Simulation summary

C₁₄H₁₉NO₅ (space group No. 1) by r2SCAN+rVV10 => average volume per atom 8.8 Å3/atom; vs experiment: volume 9.53 Å³/atom (296 K, diffraction)
Ti₂Ni₂Cu (space group No. 127) by DFT-r2SCAN => average volume per atom 13.3 Å3/atom
SrYCuTe₂S (space group No. 63) by r2SCAN+rVV10 => average volume per atom 26.1 Å3/atom
AuTeI (space group No. 14) by r2SCAN+rVV10 => average volume per atom 32.8 Å3/atom; vs experiment: volume 32.36 Å³/atom (diffraction)
Rb₃Ce₂ThSe₆ (space group No. 12) by r2SCAN+rVV10 => average volume per atom 32.5 Å3/atom
Pd6CuSe2 (space group Fmmm) by DFT-r2SCAN => average volume per atom 15.3 Å3/atom
ZrZnSb₂ (space group No. 123) by DFT-r2SCAN => average volume per atom 21.9 Å3/atom
Ba₂Pt₆GaSn (space group No. 12) by DFT-r2SCAN => average volume per atom 23.0 Å3/atom
KLaP4O12 (space group P21) by DFT-r2SCAN => average volume per atom 14.2 Å3/atom
CsCl-type LaZn by DFT-r2SCAN => average volume per atom 26.4 Å3/atom; vs experiment: volume 26.37 Å³/atom (diffraction)
C₉H₁₀AgNO₃ (space group No. 4) by r2SCAN+rVV10 => average volume per atom 9.4 Å3/atom; vs experiment: volume 9.87 Å³/atom (296 K, diffraction)
Tl₂PrScTe₄ (space group No. 10) by r2SCAN+rVV10 => average volume per atom 33.8 Å3/atom